DFT results

compound; symmetry; method; result; measured
VBr₃; C2/c; HSE06 hybrid DFT; calculated least direct gap 2.61 eV; -
Rb₂PbW₃O₁₂; R3̄m; HSE06 hybrid DFT; "calculated least direct gap 3.92 eV; calculated band gap with spin-orbit coupling 3.66 eV; calculated least direct gap with spin-orbit coupling 3.84 eV"; -
AsSe; P3̄m1; HSE06 hybrid DFT; "calculated least direct gap 0.06 eV; calculated band gap with spin-orbit coupling 0.00 eV"; AsSe (amorphous): optical gap 2.0 eV (approximate)
Sr₂GaGeP; P2₁/m; HSE06 hybrid DFT; "calculated least direct gap 0.88 eV; calculated band gap with spin-orbit coupling 0.39 eV"; -
EuLu2Se4; Pnma; HSE06 hybrid DFT; calculated least direct gap 1.74 eV; band gap 1.7 eV (optical)
C₁₂H₁₆Cl₂N₂Si; P1̄; r2SCAN+rVV10; calculated least direct gap 3.66 eV; -
weberite (Na₂MgAlF₇); -; HSE06 hybrid DFT; "calculated least direct gap 9.28 eV; calculated band gap with spin-orbit coupling 9.18 eV"; -
NaLiSe; Pnma; HSE06 hybrid DFT; "calculated least direct gap 3.49 eV; calculated band gap with spin-orbit coupling 3.40 eV"; -
CsSO₃F; P2₁/c; HSE06 hybrid DFT; "calculated least direct gap 7.42 eV; calculated band gap with spin-orbit coupling 7.42 eV"; -
Fr(NH₃)₂NH₂; C222₁; HSE06 hybrid DFT; "calculated least direct gap 3.38 eV; calculated band gap with spin-orbit coupling 3.38 eV; calculated least direct gap with spin-orbit coupling 3.38 eV"; -
RbSrPS4; P21/m; HSE06 hybrid DFT; "calculated least direct gap 3.68 eV; calculated band gap with spin-orbit coupling 3.68 eV"; -
Sr2Cu2S3; C2/m; HSE06 hybrid DFT; "calculated least direct gap 2.39 eV; calculated band gap with spin-orbit coupling 2.39 eV"; -